When Ta₂PtSiGe (I4/m) is calculated with PBEsol, the computed band gap Eg is 0.00 eV. When Ni4SnSb (P4mm) is calculated with r²SCAN, the computed band gap Eg is 0.00 eV. When ThBi (R-3m) (+2% uniaxial strain along [0001]) is calculated with HSEsol, the computed band gap Eg is 0.00 eV. We ran r²SCAN on Ga₂SbP₂As (Pmm2) and found that its computed band gap Eg is 0.00 eV. When Ta3C4 (Immm) (on the lattice of Ta3B4) is calculated with BEEF-vdW, the computed band gap Eg is 0.00 eV. When CaCo₂Si₂ (I4/mmm) is calculated with HSE06, the computed band gap Eg is 0.00 eV. When VSn₄S₆Se₄ (P3m1) is calculated with HSE06+D3(BJ), the computed band gap Eg is 0.00 eV. We ran HSE06+D3 on cinnabar (mercuric sulfide) (at 1.5 GPa) and found that its computed band gap Eg is 2.18 eV. Measurements on HgS (P3121) at ambient pressure find a band gap of 2.1 eV (red form). We ran PBEsol on TaMoCo₅Cu (P4/mmm) and found that its computed band gap Eg is 0.00 eV. We ran AM05 on NiCo4Ge2 (R-3m) and found that its computed band gap Eg is 0.00 eV. We ran r2SCAN+SOC on Lu₂Br₅ (P2₁/m) (+1.5% axial strain in the [010] direction) and found that its computed band gap Eg is 0.00 eV. We ran SG4 on Ta₄IrCu₃ (Pmmm) and found that its computed band gap Eg is 0.00 eV. We ran HSE06 on IrMn (P4/mmm) and found that its computed band gap Eg is 0.00 eV. When CaIrAl₄Si₂ (P4/mmm) (shear strain of +2.4% between the [100] and [001] directions) is calculated with HSE12, the computed band gap Eg is 0.00 eV. We ran AM05 on Nb₄Co₃Ni₃Ga₂ (Pm) and found that its computed band gap Eg is 0.00 eV. We ran HSE06+D3(BJ) on C₁₆H₁₆N₂S₄ (P1̄) and found that its computed band gap Eg is 2.86 eV. When Cu₂SnTe₃ (Imm2) (at 2 GPa) is calculated with PBEsol, the computed band gap Eg is 0.00 eV. We ran PBEsol on Mo₃RuCN (Imm2) (+0.5% axial strain in the [100] direction) and found that its computed band gap Eg is 0.00 eV. When LiZn₂GaO₄ (I4̄2m) is calculated with r2SCAN0, the computed band gap Eg is 4.59 eV. When Sb₄S₃Se₂Te (P3m1) (-1.5% axial strain in the [11̄00] direction) is calculated with GW (G₀W₀@HSE06), the computed band gap Eg is 0.75 eV. We ran r2SCAN+D3(BJ) on La₃Al₁₅Si₅O₃₇ (Cc) (remark: doubtful: the cell isn't fully relaxed) and found that its computed band gap Eg is 4.75 eV. We ran HSE06 on Pt₂Si (diplatinum silicide) (I4/mmm) (-1% axial strain in the [110] direction) and found that its computed band gap Eg is 0.00 eV. When Mn4Hg2SeTe5 (Cm) (on the lattice of Cd4Hg2SeTe5) is calculated with HSE06, the computed band gap Eg is 0.82 eV. When WNi₂Si₃ (R3m) is calculated with HSE06, the computed band gap Eg is 0.00 eV. We ran r²SCAN on Cd₃STe₂ (P3m1) and found that its computed band gap Eg is 0.56 eV. When CrAs₂ (chromium diarsenide) (Pnn2) (at 7.5 GPa) is calculated with PBEsol, the computed band gap Eg is 0.00 eV. When TiRh4Zn2Ge (P4/mmm) (P4/mmm order with 67% unlike pairs) is calculated with HSE06, the computed band gap Eg is 0.00 eV. We ran HISS+SOC on TaP (tantalum phosphide) (I4₁md) (+1.6% axial strain in the [110] direction) and found that its computed band gap Eg is 0.00 eV. As measured, unstrained TaP (I41md) has a band gap of 0 eV (metallic, no gap). We ran GW (G₀W₀@r2SCAN) on Rb₂PbHfSe₄ (P1̄) (P2/m configuration) and found that its computed band gap Eg is 1.60 eV. When AgCo₄ (I4/m) (biaxially strained by +3% in the (001) plane) is calculated with LDA, the computed band gap Eg is 0.00 eV. When Fe₃Pb (P6₃/mmc) is calculated with MS-PBEl, the computed band gap Eg is 0.00 eV. When ZnTiBr6 (Fm-3m) is calculated with PBEsol, the computed band gap Eg is 0.70 eV.